Simulation summary

- CaGeC2O6 in R-3, same cell size and shape as CaSnC2O6: PBE0-1/3 calculated direct gap E_g,dir 6.604 eV, median photon energy hν for optical transitions 10.57 eV
- hawleyite (cadmium sulfide): PBE0 calculated direct gap E_g,dir 2.631 eV; vs experiment: band gap 2.5 eV
- C26H10N4 in P-1: rVV10 calculated direct gap E_g,dir 0.576 eV
- Ag2SiS3 in Cmc21: DD-r2SCANH calculated direct gap E_g,dir 3.138 eV
- La3Au3Bi4 in I-43d, at 0.5 GPa: HSE calculated direct gap E_g,dir 0.805 eV
- ordered In0.6Al0.4Sb in R3m: r2SCAN-L calculated direct gap E_g,dir 0.516 eV
- cadmium metaborate in I4/m, -1.2% [001] uniaxial strain: HSE calculated direct gap E_g,dir 5.202 eV, hole conductivity effective mass (directional harmonic mean) 1.541 m₀, E(ε) − E(0) 2.088 meV/atom, applied uniaxial stress (σ > 0 for tension) -4.745 GPa
- α-quartz silica in P3221: HSE calculated direct gap E_g,dir 8.033 eV; vs experiment: SiO2 (P42/mnm): optical gap 8.75 eV (single crystal, 290 K, optical absorption threshold)